Computed values

With r2SCAN, we obtain for tetragonal GaAl2N3 [I4/mmm, tetragonal] ((001) plane strained biaxially by -1.6%) (remark: without LO-TO splitting) a highest phonon wavenumber at q = 0 (without LO–TO splitting) of 735 cm⁻¹.
With MACE-MPA-0 (machine-learned potential), we obtain for cubic Zr6CuAg [Pm-3, cubic] (remark: without LO-TO splitting) a highest phonon wavenumber at q = 0 (without LO–TO splitting) of 180 cm⁻¹.
Calculations on ScNbMoGa [P4mm] (+0.5% biaxial strain in the (110) plane) with PBEsol (remark: without LO-TO splitting) yield a highest phonon wavenumber at q = 0 (without LO–TO splitting) of 266 cm⁻¹.
With r2SCAN, we obtain for monoclinic Ge2BiGaTe5 [Cm, monoclinic] (constrained to the Ge2BiSbTe5 lattice) (remark: without LO-TO splitting) a highest phonon wavenumber at q = 0 (without LO–TO splitting) of 190 cm⁻¹.
Calculations on Al5P4Sb [I-4] (-1.5% biaxial strain in the (001) plane) with r2SCAN (remark: without LO-TO splitting) yield a highest phonon wavenumber at q = 0 (without LO–TO splitting) of 439 cm⁻¹.
Calculations on trigonal Ga2Al2N3P [P3m1, trigonal] with PBEsol (remark: without LO-TO splitting) yield a highest phonon wavenumber at q = 0 (without LO–TO splitting) of 715 cm⁻¹.
With r2SCAN, we obtain for monoclinic Cd4S3Te [Cm, monoclinic] (under uniaxial strain of -0.5% in the [100] direction) (remark: without LO-TO splitting) a highest phonon wavenumber at q = 0 (without LO–TO splitting) of 279 cm⁻¹.
Calculations on Cs2O8IBr [I-4m2] (+1.5% biaxial strain in the (001) plane, other dimensions held) with r2SCAN+D3(BJ)-ATM (remark: without LO-TO splitting) yield a highest phonon wavenumber at q = 0 (without LO–TO splitting) of 890 cm⁻¹.
With SevenNet-l3i5 (machine-learned potential), we obtain for hexagonal NbNi6Si [P-6m2, hexagonal] (remark: without LO-TO splitting) a highest phonon wavenumber at q = 0 (without LO–TO splitting) of 309 cm⁻¹.
Calculations on NbAu2 [Immm] with HSE06 (remark: without LO-TO splitting) yield a highest phonon wavenumber at q = 0 (without LO–TO splitting) of 175 cm⁻¹.
With MACE-MPA-0 (machine-learned potential), we obtain for tetragonal PdCu3 [I4/mmm, tetragonal] (remark: without LO-TO splitting) a highest phonon wavenumber at q = 0 (without LO–TO splitting) of 225 cm⁻¹.
With r2SCAN, we obtain for rhombohedral Cs2Pb2O3 [R-3m, rhombohedral] (remark: without LO-TO splitting) a highest phonon wavenumber at q = 0 (without LO–TO splitting) of 624 cm⁻¹.
With PBEsol, we obtain for monoclinic BaMoO4 [P21/m, monoclinic] (remark: without LO-TO splitting) a highest phonon wavenumber at q = 0 (without LO–TO splitting) of 899 cm⁻¹. In experiments on BaMoO4 (I41/a), the highest zone-centre phonon is 892 cm⁻¹ (spontaneous Raman).
With r2SCAN, we obtain for orthorhombic Ni2MoWGe4Si4 [C222, orthorhombic] (remark: without LO-TO splitting) a highest phonon wavenumber at q = 0 (without LO–TO splitting) of 354 cm⁻¹.
With PBEsol, we obtain for rhombohedral In4AlN5 [R3m, rhombohedral] (remark: without LO-TO splitting) a highest phonon wavenumber at q = 0 (without LO–TO splitting) of 736 cm⁻¹.
Calculations on tetragonal Zr2AgCd [P4/mmm, tetragonal] (constrained to the Zr2AgZn lattice) with r2SCAN (remark: without LO-TO splitting) yield a highest phonon wavenumber at q = 0 (without LO–TO splitting) of 197 cm⁻¹.